Calculated properties

formula	symmetry	case	functional	remark	result	expt.
orthorhombic CaO4V2	Cmcm	Cd_V center, 1 in every 12 substituted	GGA-PBEsol	doubtful: the cells may be in different spin or electronic states, so their differences needn't come from the stated change	spin polarisation near the Fermi level 78.05 %; net spin moment of the cell 18.65 μB; largest spin moment on one atom 1.554 μB	-
cubic Cu6O8Zn	Fm-3m	Mn_Zn center, 1 in every 4 substituted	r²SCAN	-	spin polarisation near the Fermi level 0.16 %; largest spin moment on one atom 3.869 μB	-
(10-10) hexagonal CMn2Zn surface	P6_3/mmc	4.9-Å-thick slab	HSE	doubtful	spin polarisation near the Fermi level -2.94 %	-
tetragonal Ga5PtU	P4/mmm	-	GGA-PBEsol	not the ground state; doubtful	spin polarisation near the Fermi level 38.35 %; largest spin moment on one atom 0.806 μB	ordered moment 0.25 μB (for U)
(110) orthorhombic S4SnV surface	Imma	7.4-Å-thick slab	GGA-PBEsol	doubtful	spin polarisation near the Fermi level 46.02 %	-
rhombohedral gadolinium nickelate	R-3c	-	HSE	-	spin polarisation near the Fermi level 100 %; largest spin moment on one atom 6.936 μB	-
rhombohedral C5CrTaTi3	R3m	W_Cr center, 1 in every 4 substituted	GGA-PBEsol	-	spin polarisation near the Fermi level 19.00 %	-
(001) tetragonal Au2Ho surface	I4/mmm	9.0-Å-thick slab	HSE	-	spin polarisation near the Fermi level 1.92 %; largest spin moment on one atom 4.073 μB	-
tetragonal CoCuHf2	P4/mmm	-	GGA-PBEsol	-	spin polarisation near the Fermi level -4.21 %; largest spin moment on one atom 0.357 μB	-
AlCo2Ti	-	thin (100)-oriented layer, film thickness ~9 Å, plane indexed on the ordered lattice, Ni replacing the outermost Al atoms	vdW-DF-C09	-	spin polarisation near the Fermi level -31.85 %; largest spin moment on one atom 1.042 μB	-
tetragonal Cu4Ni3	I4/mmm	neutral Va_Cu center (site 2 of 2), 35-atom host supercell	r2SCAN+rVV10	doubtful	spin polarisation near the Fermi level -43.13 %; net spin moment of the cell 7.329 μB	-
(110) cubic GdMg3 surface	Fm-3m	7.7-Å-thick slab	PBEsol+U	not the ground state	spin polarisation near the Fermi level -2.37 %; largest spin moment on one atom 7.111 μB	-
(110) Heusler Co2FeGa surface	-	8.0-Å-thick slab	HSE	doubtful	spin polarisation near the Fermi level 22.40 %	-
(100) tetragonal Co2Ga2Sr surface	I4/mmm	4.1-Å-thick slab	HISS	doubtful	spin polarisation near the Fermi level -0.56 %	-
tetragonal Co4PdTi5	P4/mmm	neutral Va_Co center (site 1 of 2), 40-atom host supercell	GGA-PBEsol	-	spin polarisation near the Fermi level 6.84 %; largest spin moment on one atom 0.772 μB	-
tetragonal CrRh2Sn	I4/mmm	neutral Va_Cr center, 32-atom host supercell	r²SCAN	-	spin polarisation near the Fermi level 9.61 %; net spin moment of the cell 2.946 μB; largest spin moment on one atom 3.176 μB	-
tetragonal Au2EuGe2	I4/mmm	-	GGA-PBEsol	-	spin polarisation near the Fermi level 73.16 %; largest spin moment on one atom 6.772 μB	-
L12 MnPt3	Pm-3m	-	r²SCAN	doubtful	spin polarisation near the Fermi level 11.29 %	-
CaCu2O3	Pmmn	Cr substituting for Ca, 1 in 8	HSE	-	spin polarisation near the Fermi level -7.94 %; largest spin moment on one atom 2.596 μB	-
trigonal Co6Si6Ti	P-31m	Ga_Si center (site 1 of 3), 1 in every 18 substituted	HSE	doubtful: the cells may be in different spin or electronic states, so their differences needn't come from the stated change	spin polarisation near the Fermi level -2.40 %; net spin moment of the cell 3.784 μB	-
γ2-Mn5Al8	R3m	-	GGA-PBEsol	doubtful: the cells may be in different spin or electronic states, so their differences needn't come from the stated change	spin polarisation near the Fermi level -9.85 %; largest spin moment on one atom 0.862 μB	-
Ti3Co2	P4/mmm	-	GGA-PBEsol	-	spin polarisation near the Fermi level 9.48 %; largest spin moment on one atom 0.861 μB	-
CoCuInBi	Pmc21	(010) surface, 5.5 Å film	r²SCAN	doubtful	spin polarisation near the Fermi level -27.93 %	-
cubic CoHfInPd	F-43m	-	r²SCAN	doubtful: the average over energy may be far from the value at the Fermi level itself, and can even change the other way	spin polarisation near the Fermi level 14.80 %	-